ordered Hf0.5Ti0.5GeO4 (Cmmm, #65) by r2SCAN+SOC => calculated E_gap 1.95 eV
AuScS2 (R-3m) by SG4 => calculated E_gap 0.92 eV
FeB2 (Pnma, #62), at 5 GPa by r²SCAN => calculated E_gap 0.54 eV
W4Rh (I4/m, #87), on the lattice of W4Ag by HSE06 => calculated E_gap 0.00 eV
Ge2CN4 (Aea2, #41), on the lattice of Si2CN4 by HSE06 => calculated E_gap 5.30 eV
Ir2CuZn (P4mm, #99), -0.75% uniaxial strain along [100] by HSE06 => calculated E_gap 0.00 eV
ZnCN2 (I-42d, #122), -1.5% uniaxial strain along [110] by HSE06 => calculated E_gap 4.87 eV; vs experimental value: unstrained ZnCN2 (I-42d): band gap = 4.32 eV (indirect gap)
post-perovskite MgGeO3 (Cmcm), +0.5% biaxial strain in the (100) plane by TPSS => calculated E_gap 2.55 eV; vs experimental value: unstrained MgGeO3 (Pbca): optical gap = 5.68 eV (polycrystal, 295 K, diffuse reflectance)
CuGaSSe (I212121, #24), on the lattice of CuInSSe by r2SCAN+D4 => calculated E_gap 0.39 eV; vs experimental value: unstrained CuGaSSe (I-42d): optical gap = 1.92 eV (temperature not clearly stated, probably 77 K, absorption)
Sr2CdO3 (Immm), on the lattice of Ca2CdO3 by HSE06 => calculated E_gap 1.71 eV
CsGeSeS2 (P1) by HSE06 => calculated E_gap 2.72 eV
rock-salt SrS (Fm-3m) by DD-PBE0 => calculated E_gap 3.88 eV; vs experimental value: band gap = 4.3 eV (face-centred cubic)
ordered Sc0.25Ga0.25Al0.5N (Cmmm, #65), +1% biaxial strain in the (100) plane by B3PW91 => calculated E_gap 3.80 eV
YAu2Zn3 (P6/mmm, #191), on the lattice of YNi2Zn3 by HSE06 => calculated E_gap 0.00 eV
Ba2CuO3 (Immm, #71), -0.5% uniaxial strain along [001] by HSE06 => calculated E_gap 0.00 eV
LaNi4Zn2 (I4/mmm) by GGA-PBEsol => calculated E_gap 0.00 eV
WO2 (Fm-3m, #225), +1% biaxial strain in the (001) plane by LDA => calculated E_gap 0.00 eV
TaV2 (Cmcm, #63) by r²SCAN => calculated E_gap 0.00 eV; vs experimental value: TaV2 (C-15, Fd-3m): band gap = 0 eV (a metal, no gap)
CsNa2SbSe4 (I-42m, #121) by DD-r2SCANH => calculated E_gap 3.50 eV
Sc2AgGa (Fm-3m, #225) by HSE06 => calculated E_gap 0.00 eV
ZrGaTl2 (I4/mmm, #139) by LDA => calculated E_gap 0.00 eV
Y2CuZnP2O2 (P-4m2, #115), on the lattice of Y2CuZnAs2O2 by HSE06 => calculated E_gap 0.00 eV
YLuVAsO8 (I-4m2, #119) by TASK => calculated E_gap 4.25 eV
Ga2AlP2As (Imm2) by HSE06 => calculated E_gap 2.17 eV
CrSnO4 (P213, #198) by HSE06 => calculated E_gap 3.03 eV
TaRuO4 (Cmmm, #65) by HSE06 (remark: doubtful) => calculated E_gap 0.47 eV
Hf2OSe (R3m, #160) by HSE06 => calculated E_gap 0.00 eV
Sn5C (I-4m2, #119) by GGA-PBEsol => calculated E_gap 0.00 eV
wurtzite BP, -3.6% uniaxial strain along [0001], other dimensions held by HSE06 => calculated E_gap 1.76 eV; vs experimental value: unstrained BP (adamantine, F-43m): band gap = 2.0 eV (300 K)
CsMnAs (P4/nmm) by r2SCAN+D3(BJ) (remark: not the ground state; doubtful: it relaxed to a cell whose proportions differ from the given one's by over 8%) => calculated E_gap 0.00 eV
In5Ga2P7 (I-4m2, #119), on the lattice of In5Ga2As7 by GGA-PBEsol (remark: doubtful: the gap is so narrow that the bands may be crossed or inverted) => calculated E_gap 0.12 eV
BaCaCuGa (R3m, #160) by HSE06 => calculated E_gap 0.00 eV